DFT results

formula	space group	case	functional	remark	result	experimental value
GaTeCl	Pnnm, no. 58	-	HSE06+D3(BJ)-ATM	-	calculated E_g (direct) 3.216 eV	-
Sc4AlN5	Immm	(010) surface, 6.7 Å film	RPBE	-	calculated electronic band gap 0.50 eV	-
Bi₃SbS₂Se₄	Cm, no. 8	-	rev-vdW-DF2	-	volume 27.5 A^3/atom	-
Sb₂Te₃	-	freestanding sheet	r2SCAN	doubtful	hole effective mass (harmonic mean over directions) 0.659 m_0	-
NiW	P4/mmm	-	PBE	-	mean density of states in a window of roughly ±0.2 eV centred on E_F 0.908 states/eV per atom	-
spinel CdCr2S4	Fd-3m	neutral Cr vacancy, 28-atom cell, from the pure elements	PBE	-	energy of formation 3.87 eV	-
PtNi3	-	(111) film, about 8 Å thick	PBE	-	net spin moment 0.66 Bohr magnetons per atom	-
Ta2NbSe2Te4	Cm	-	optB88-vdW	-	mean density of states in a window of roughly ±0.4 eV centred on E_F 0.380 states/eV per atom	-
Ba₃HfTi₂O₉	Pmm2, no. 25	K(Ba) (site 1 of 2), 1 in 6	vdW-DF	doubtful	total spin magnetic moment of the cell 0.000 Bohr magnetons; largest atomic spin magnetic moment 0.000 Bohr magnetons	-
Hf2ZrCN2	Imm2	(010) surface, 9.2 Å film	PET-OMAD-S (machine-learned potential)	-	surface formation energy 1.58 J m⁻²	-
NiAs-type ZrTe	-	(112̄0)-oriented surface, 3.7 Å film	PBE	-	average nearest-neighbor distance ⟨d_NN⟩ 2.942 angstrom; height difference between the highest and lowest nuclei in the film 2.888 angstrom; shortest nearest-neighbor distance 2.942 angstrom	-
SnHgSe₂	Cm, no. 8	freestanding sheet, 1 layer	PBE+D3(BJ)	-	valence band maximum below the vacuum level 5.57 eV	-
InNbO₄	P2/c, no. 13	(001)-oriented surface, 10.3 Å film	MACE-MPA-0 (machine-learned potential)	-	surface formation energy 1.06 J m⁻²	-
Re	P63/mmc	(0001) surface, 4.5 Å film	r2SCAN	-	mean density of states in a window of roughly ±0.2 eV centred on E_F 0.864 states/eV per atom	-
SiO₂	Pna2₁, no. 33	(010)-oriented surface, 10.6 Å film	HSE06	-	EA 3.74 eV	SiO2 (amorphous): electron affinity 0.9 eV (300 K, approximate)
Ag₃In	Cmmm, no. 65	Pt(Ag) (site 2 of 2), under +0.5% of biaxial strain in the (110) plane, 1 in 24	optB88-vdW	doubtful: it includes the strain energy of another functional's geometry	substitution energy E_sub -0.49 eV	-
t-ZrO₂	-	(100)-oriented surface, 7.2 Å film	HSE06@PBE	-	EA 1.71 eV	ZrO2 (phase not stated): electron affinity 2.5 eV
W3Se5S	-	sheet	BLYP	doubtful	EA 3.16 eV	-
MgZn₂O₃	I4̄m2, no. 119	neutral v(O) (next to 4 Zn), under -2.4% of biaxial strain in the (001) plane, 30-atom cell	HSE06@PBE	-	calculated width of the largest electronic gap close to E_F 3.517 eV; calculated energy gap between occupied and unoccupied states 3.517 eV	MgZn2O3 (alloy, P63mc): band gap 3.99 eV (film, optical transmission)
MgCd2Zn2CoO6	Cm	-	PBEsol	doubtful: it includes the strain energy of another functional's geometry	mixing energy relative to MgCd₂Zn₃O₆ and MgCd₂Co₃O₆ in the Cm structure 3.232 meV/atom	-
η-AuSn₄	Ccce, no. 68	(001)-oriented surface, 6.7 Å film	PBE	-	work function Φ 3.98 eV	-
Ti₂AlC MAX phase	P6₃/mmc, no. 194	(101̄0)-oriented surface, 13.3 Å film	PBEsol	doubtful: it includes the strain energy of another functional's geometry	surface formation energy 2.96 J m⁻²	-
LiOH	-	neutral v(H) in a sheet, 24-atom cell	SCAN	doubtful	EA 3.68 eV	-
wurtzite AlAs	-	-	PET-OMat-S (machine-learned potential)	-	volume 23.6 A^3/atom	AlAs (F-43m): volume 22.67 Å³/atom (diffraction)
MnCuAl₄	I422, no. 97	neutral v(Cu), 24-atom cell	PBE	-	average outward breathing displacement of the defect's nearest neighbours -0.052 angstrom; maximum change in position of a host atom 0.100 angstrom	-
Ta₂O₅	Pmmn, no. 59	(010)-oriented surface, 13.1 Å film	PBE0@PBE	-	calculated electronic band gap 3.51 eV	bulk Ta2O5 (phase not stated): band gap 4.2 eV (300 K)
cubic Na₃Bi	-	Sb(Bi), 1 in 8	PBEsol	-	unit-cell edge length a 7.583 angstrom; doped-site bond distance d_avg, averaged over the 8 nearest neighbours 3.250 angstrom; relative change in volume per atom -0.653 %	-
RuIr	P6̄m2, no. 187	(112̄0)-oriented surface, 8.1 Å film	PET-MAD-S 1.6 (machine-learned potential)	-	surface formation energy 3.33 J m⁻²	-
Au2InSnSb2	R3m	neutral Au-on-Sn antisite, 24-atom cell	PBEsol	-	mean density of states in a window of roughly ±0.4 eV centred on E_F 0.405 states/eV per atom	-
TiZrCN	R3m	-	r2SCAN	-	unit-cell edge length a 3.177 angstrom; c lattice constant 30.96 angstrom	-
ordered Li₃Sb₀.₅As₀.₅	R3̄m, no. 166	neutral v(Sb), 32-atom cell, from the pure elements	MACE-MPA-0 (machine-learned potential)	-	energy of formation 3.40 eV	-
TiMoSi₄	P2/c, no. 13	(001)-oriented surface, 5.9 Å film	PET-OMat-S (machine-learned potential)	-	surface formation energy 1.91 J m⁻²	-